Calculated properties

Bi₂CuSe₃Cl in P2₁/m by r2SCAN+rVV10 -> K_0 46 GPa
tin niobate (SnNb₂O₆) in C2/c by DFT-r2SCAN -> K_0 112 GPa
Mn5FeCo4 in P4/mmm by DFT-r2SCAN -> K_0 170 GPa
terbium cobalt germanide (Tb₂Co₃Ge₅) in Ibam by DFT-r2SCAN -> K_0 124 GPa
C40 niobium disilicide by DFT-r2SCAN -> K_0 184 GPa [measured: bulk modulus = 191.5 GPa (single crystal, resonant ultrasound spectroscopy)]
aeschynite-type calcium metatantalate by DFT-r2SCAN -> K_0 141 GPa
lithium iron phosphide (LiFeP) in P4/nmm by DFT-PBEsol -> K_0 83 GPa
Ba5NbN5 in Pbcm by DFT-r2SCAN -> K_0 66 GPa
Ta₄NiAl intermetallic in P4/mcc by DFT-r2SCAN -> K_0 204 GPa
BeZnSi₂P₄ in I4̄2m by DFT-r2SCAN -> K_0 98 GPa
LaYPd4 in F-43m by DFT-r2SCAN -> K_0 122 GPa
iron dititanate (FeTi₂O₅) in Cmcm by DFT-r2SCAN -> K_0 189 GPa